Calculated properties

PtBiTe (Pmn2₁), +1.6% [001] uniaxial strain by r2SCAN → largest Pt–ligand distance in the first coordination shell 2.808 angstrom, average transverse strain -0.540 %
Ba₂Br₅ (Ibam), under biaxial strain of -1.5% in the (001) plane by PBEsol (remark: doubtful) → density of states within about 0.4 eV of the Fermi energy 0.214 states/eV per atom
Na₃HCl₂ (P3̄m1) by DSH → calculated E_g^dir 7.416 eV
Sn₂Pb₅Si (R3m) by PBEsol → density ρ 7.361 g/cm3, average nearest-neighbour interatomic distance 2.826 angstrom, unit-cell parameter a 4.692 angstrom, unit-cell parameter c 46.19 angstrom, mean Si–neighbor distance (4 nearest neighbors) 2.766 angstrom, mean Pb–neighbor distance (4 nearest neighbors) 2.899 angstrom
CuIn2AsSe2 (I-4m2) by PBEsol+SOC → wavenumber of the lowest-lying optical phonon at the Brillouin zone centre (negative if imaginary) 42.17 cm-1
RhCu₄ (I4/m) by r2SCAN → formation energy per atom 0.0 eV atom⁻¹
In₂Al₃PAs₄ (I4̄m2), applied [001]–[100] shear of +2.4% by r2SCAN → average nearest-neighbour interatomic distance 2.474 angstrom, d_min(In–first shell) 2.601 angstrom, largest In–ligand distance in the first coordination shell 2.624 angstrom
Co₂CuAl₅ (Pm) by MACE-MPA-0 (machine-learned potential) → volume 13 Å3/atom
lithium aluminum disulfide (LiAlS₂) (I4̄2d) by r2SCAN → volume 20 Å3/atom
Ba₂BiSbO₆ (C2/m), +1% [100] uniaxial strain by r2SCAN+D3(BJ)-ATM+SOC → volume 16 Å3/atom; vs expt.: unstrained Ba2BiSbO6 (C2/m): volume 15.54 Å³/atom (diffraction)
Ti₂Ru₂CN (Imm2) by mBEEF (remark: doubtful: it includes the strain energy of another functional's geometry) → formation energy per atom -0.5 eV atom⁻¹
Ni₂PtCo (P4/mmm) by HSE06 (remark: doubtful: the cell isn't fully relaxed) → volume 13 Å3/atom
C49 hafnium digermanide by MACE-MPA-0 (machine-learned potential) (remark: without LO-TO splitting) → top zone-centre optical mode 216 cm-1
Ta₂Ni (I4/mmm) by HSE12s → wavenumber of the lowest-lying optical phonon at the Brillouin zone centre (negative if imaginary) 97.87 cm-1
Na2LiInBr2Cl4 (P1) by PET-MAD-S 1.6 (machine-learned potential) → compression modulus 16 GPa
HfNbCr4 (F-43m), -1.5% biaxial strain in the (110) plane by PBEsol → wavenumber of the lowest-lying optical phonon at the Brillouin zone centre (negative if imaginary) 173.0 cm-1
Na2HgSnCl6 (R3) by PET-MAD-S 1.6 (machine-learned potential) → elastic constant C44 8.25 GPa, Hill-averaged Poisson ratio 0.378, v_L (polycrystal) 3.201 km s⁻¹, transverse wave speed c_T in a polycrystalline solid 1.416 km s⁻¹, elastic-constant Debye temperature T_D 159.4 K
MgHgTe2 (Pmn21) by PBEsol (remark: doubtful) → average electronic part of the relative permittivity 9.332, polarization-averaged long-wavelength refractive index 3.055
Rb₃NaCuI₅ (Imm2) by PBEsol → formation energy per atom -1.3 eV atom⁻¹
YRhH₆ (R3̄m) by LDA → calculated E_g^dir 1.762 eV
Y6Al5InO18 (Cm) by r2SCAN → static ε_r 12
D022 WNi₃ by SevenNet-l3i5 (machine-learned potential) → compression modulus 255 GPa
Au₇Co (Fm3̄m) by HSE06 (remark: not the ground state; without LO-TO splitting) → top zone-centre optical mode 155 cm-1
SnPbTi₂O₆ (I4mm) by MACE-MPA-0+D3(BJ) (machine-learned potential) → formation energy per atom -2.5 eV atom⁻¹